{"compound": "C1 Nd2 O5", "space_group": "Cmcm, #63", "method": "HSE06", "remark": "4f levels left out", "calculated band gap [eV]": 5.57}
{"compound": "Pt1 Si1 Ti1", "space_group": "Pnma, #62", "method": "r²SCAN", "calculated band gap [eV]": 0.00}
{"compound": "CsHoCdTe3", "space_group": "Cmcm", "method": "r²SCAN+rVV10", "remark": "4f levels left out", "calculated band gap [eV]": 1.83}
{"compound": "Cu2 Ga1 Zn1", "space_group": "Fm-3m, #225", "method": "r²SCAN", "calculated band gap [eV]": 0.00}
{"compound": "Al4SiO8", "space_group": "C2/m", "method": "HSE06", "calculated band gap [eV]": 6.64, "lab value": "Al4SiO8 (mullite, Pbam): band gap = 7.7 eV (single crystal, electron energy loss)"}
{"compound": "ZnRh2O4", "space_group": "Fd-3m", "method": "HSE06", "calculated band gap [eV]": 2.90, "lab value": "band gap = 2.1 eV (normal spinel, approximate value, ligand-field gap)"}
{"compound": "LaTh4As5", "space_group": "C2/m", "method": "r²SCAN", "calculated band gap [eV]": 0.00}
{"compound": "Ga1 Pr1 Si1", "space_group": "Cmcm, #63", "method": "r²SCAN", "remark": "4f levels left out", "calculated band gap [eV]": 0.00}
{"compound": "Ag2 Cd1 S2 Se2 Sn1", "space_group": "C2, #5", "method": "TASK", "calculated band gap [eV]": 1.24}
{"compound": "CdInSbTe", "space_group": "Pmn21", "method": "HSE06", "calculated band gap [eV]": 0.78}
{"compound": "BiTa7O19", "space_group": "P-6c2", "method": "HSE06", "calculated band gap [eV]": 4.47}
{"compound": "Cu3 Sc1 Se3", "space_group": "R-3, #148", "method": "HSE06", "calculated band gap [eV]": 1.68}
{"compound": "I3 La4 Te2", "space_group": "P-3m1, #164", "method": "HSE06+D3", "calculated band gap [eV]": 0.00}
{"compound": "O7 Ta1 Y3", "space_group": "C2221, #20", "method": "HSE06", "calculated band gap [eV]": 5.17}
{"compound": "KSbO3", "space_group": "R-3", "method": "HSE06", "calculated band gap [eV]": 4.40}
{"compound": "Cu3 In1", "space_group": "P63/mmc, #194", "method": "r²SCAN", "calculated band gap [eV]": 0.00}
{"compound": "Ba4 O5 Sr1", "space_group": "I4/m, #87", "method": "HSE06", "calculated band gap [eV]": 3.47}
{"compound": "Bi2 S1 Te2", "space_group": "R-3m, #166", "method": "HSE06+D3", "calculated band gap [eV]": 0.44, "lab value": "band gap = 0.22 eV (polycrystal, from the Seebeck coefficient against temperature)"}
{"compound": "rock-salt BaPo", "method": "DD-r²SCANH with spin-orbit coupling", "calculated band gap [eV]": 1.81}
{"compound": "Cu2CdSiTe4", "space_group": "I-42m", "method": "B3LYP", "calculated band gap [eV]": 1.36}
{"compound": "As4 Be1 Ge2 Hg1", "space_group": "I-4, #82", "method": "HSE06", "calculated band gap [eV]": 0.82}
{"compound": "wurtz-stannite Cu2MgSiSe4", "method": "an optimally tuned hybrid with spin-orbit coupling", "calculated band gap [eV]": 2.36}
{"compound": "Mn1 Se4 Sn1 Tl2", "space_group": "I-42m, #121", "method": "HSE06", "calculated band gap [eV]": 1.04}
{"compound": "Al6 Ge5", "space_group": "R-3c, #167", "method": "DD-RSH-CAM with spin-orbit coupling", "calculated band gap [eV]": 0.57}
{"compound": "Al6 Mg1 O10", "space_group": "Cm, #8", "method": "r²SCAN0", "calculated band gap [eV]": 6.98}
{"compound": "wurtsalt ZnZrN2", "space_group": "P3m1, #156", "method": "G0W0 with spin-orbit coupling", "calculated band gap [eV]": 3.13}
{"compound": "Cd1 Cu2 O4", "space_group": "I41/a, #88", "method": "r²SCAN+rVV10", "calculated band gap [eV]": 0.55}
{"compound": "O9 Sc4 Sr3", "space_group": "R3, #146", "method": "r²SCANh", "calculated band gap [eV]": 4.89}
{"compound": "As2 O6 Rb2 Sn1", "space_group": "R-3m, #166", "method": "r²SCAN+rVV10", "calculated band gap [eV]": 3.02}
{"compound": "In3 Te4", "space_group": "R-3m, #166", "method": "r²SCAN+rVV10", "calculated band gap [eV]": 0.00}
{"compound": "TiAu2", "space_group": "I4/mmm", "method": "PBEsol", "calculated band gap [eV]": 0.00}
{"compound": "Be1 Hg3 Te4", "space_group": "P-43m, #215", "method": "r²SCAN", "calculated band gap [eV]": 0.45}